Computed values

orthorhombic Ga$_{2}$Se$_{3}$
functional: HSE06
computed largest gap near E$_{F}$: 1.651 eV
computed E$_{gap}$ (HOMO-LUMO): 1.651 eV
observed: Ga2Se3 (β, Cc): band gap 2.04 eV (77 K, indirect, electroabsorption)

RuIr$_{3}$S$_{8}$ in R-3
functional: MACE-MPA-0 (machine-learned potential)
cell volume per atom: 15 Å³ per atom

MnO2 in Fd-3m, (001) surface, 8.0 Å film
functional: vdW-DF2
remark: not the ground state
net magnetization: 1.0 μB per atom

stibnite Sb$_{2}$S$_{3}$ in Pnma, point defect As$_{Sb}$ (3-fold site), substituted fraction x = 1/16
functional: DD-r2SCANH
computed largest gap near E$_{F}$: 1.744 eV
computed E$_{gap}$ (HOMO-LUMO): 1.744 eV
observed: undoped Sb2S3 (orthorhombic stibnite, Pnma): band gap 1.7 eV (single crystal, optical absorption)

Ti in P6/mmm, Sr substituting for Ti (11-fold site), 1 in 36
functional: PBEsol
N(E) within ~0.4 eV of E$_{F}$: 1.204 states/eV per atom

NbAu in Cmme
functional: PBEsol
wavenumber of the lowest-lying optical phonon at the Brillouin zone centre (negative if imaginary): 44.26 cm^-1

Sr2Ag6In in P-3m1
functional: PBEsol
remark: doubtful
N(E) within ~0.2 eV of E$_{F}$: 0.496 states/eV per atom

KMnSb(100) slab in P4/nmm, 6.8 Å thick film
functional: PBEsol
remark: not the ground state
net magnetization: 1.0 μB per atom

CsRbCaCl4 in I4mm
functional: PET-MAD-S 1.6 (machine-learned potential)
wavenumber of the lowest-lying optical phonon at the Brillouin zone centre (negative if imaginary): 26.99 cm^-1

ScAu2Si in Cmcm, (001) surface, 6.9 Å film
functional: HSE06
remark: doubtful: it includes the strain energy of another functional's geometry
surface energy σ: 1.5 J m-2

Hf2PtS6 in P-3m1, neutral Pt vacancy, 36-atom cell, from the pure elements
functional: rVV10
ΔE$_{f}$: 3.7 eV

LaPdMnGe2 in I-4m2, neutral Mn vacancy, 25-atom cell
functional: PBEsol+DMFT
largest persistent d-electron local moment in the paramagnet: 3.339 μB
maximum equal-time d-shell moment: 3.536 μB

Pt$_{5}$SbSi in P4/mmm
functional: rev-vdW-DF2
N(E) within ~0.4 eV of E$_{F}$: 0.458 states/eV per atom

YZrB$_{4}$ in P6/mmm
functional: PBEsol
N(E) within ~0.2 eV of E$_{F}$: 0.236 states/eV per atom
polycrystalline shear modulus in the Voigt-Reuss-Hill approximation: 202.2 GPa
Young's modulus (Voigt–Reuss–Hill average): 458.1 GPa
C$_{11}$: 489.4 GPa
C$_{12}$: 45.80 GPa
C$_{13}$: 102.6 GPa

CaOCl in C2/m
functional: vdW-DF-C09
remark: doubtful
hole effective mass m$_{h}$* harmonically averaged over directions: 2.333 m₀

ordered Zr$_{0.625}$Ti$_{0.375}$N in Cmm2, point defect Hf$_{Zr}$ (site 1 of 4), substituted fraction x = 1/10
functional: optPBE-vdW
remark: doubtful: it includes the strain energy of another functional's geometry
substitution energy E$_{sub}$: -0.1 eV